[vdW-DF2] 9R-BaRuO3 in R-3m (remark: in its own antiferromagnetic order): net magnetization = 0.00 μB/atom; vs experiment: BaRuO3 (3C cubic perovskite, Pm-3m): saturation moment per atom = 0.16 μB
[revPBE+D3] mullite-type BiMn2O5 (remark: D3 may have made this false): cell volume per atom = 11.6 Å³ per atom; vs experiment: volume = 11.59 Å³/atom (diffraction)
[LAK] rutile SnO2 (remark: without LO-TO splitting): highest optical phonon frequency at Γ = 752 cm^-1; vs experiment: highest zone-centre phonon = 777 cm⁻¹ (rutile, single crystal, B2g mode)
[r²SCAN-L] zincblende HgSe in F-43m: enthalpy of formation = -0.19 eV atom⁻¹; vs experiment: formation enthalpy = -0.304 eV/atom (sphalerite)
[BEEF-vdW] C11b WSi2: enthalpy of formation = -0.32 eV atom⁻¹; vs experiment: formation enthalpy = -91.8 kJ/mol
[r²SCAN+D4] NaBO2 in R-3c: a = 11.831 Å, c-axis lattice parameter = 6.303 Å; vs experiment: a = 11.93, c = 6.46 Å
[vdW-DF2] B20 CoSi in P2_13: bulk elastic modulus = 165 GPa; vs experiment: bulk modulus = 207 GPa
[PBE0] La2S3 in Pnma: calculated smallest direct band-gap energy Eg,dir = 2.43 eV; vs experiment: La2S3 (γ, Th3P4-defect structure, I-43d): optical gap = 2.9 eV
[B3LYP] CuFeSe2 in P-42m: calculated band gap = 1.81 eV
[r²SCANh] cubic Sc2O3 in Ia-3: calculated smallest direct band-gap energy Eg,dir = 5.40 eV; vs experiment: band gap = 6.0 eV (approximate)
[PET-MAD, harmonic, on a structure that the potential relaxed and DFT didn't] scheelite-type BaMoO4 in I41/a (remark: without LO-TO splitting): highest optical phonon frequency at Γ = 875 cm^-1; vs experiment: highest zone-centre phonon = 892 cm⁻¹ (spontaneous Raman)
[AM05] defect chalcopyrite CdIn2Te4 in I-4: cell volume per atom = 35.5 Å³ per atom; vs experiment: volume = 34.10 Å³/atom (diffraction)
[PBE+D3] Heusler Co2TiGa: cell volume per atom = 12.0 Å³ per atom; vs experiment: volume = 12.50 Å³/atom (diffraction)
[DFT-PBEsol] AlB2-type ZrB2: c-axis lattice parameter = 3.508 Å; vs experiment: a = 3.167, c = 3.531 Å (AlB2-type hexagonal (C32), ceramic, X-ray diffraction)
[BLYP] BaSm2ZnO5 in Pnma: static k value = 31.7; vs experiment: static permittivity = 19.5 (ceramic, microwave frequency)
[GLLB-SC] BaSnS2 in P2_1/c, structure relaxed with r2SCAN+rVV10: calculated smallest direct band-gap energy Eg,dir = 3.12 eV; vs experiment: band gap = 2.4 eV (monoclinic)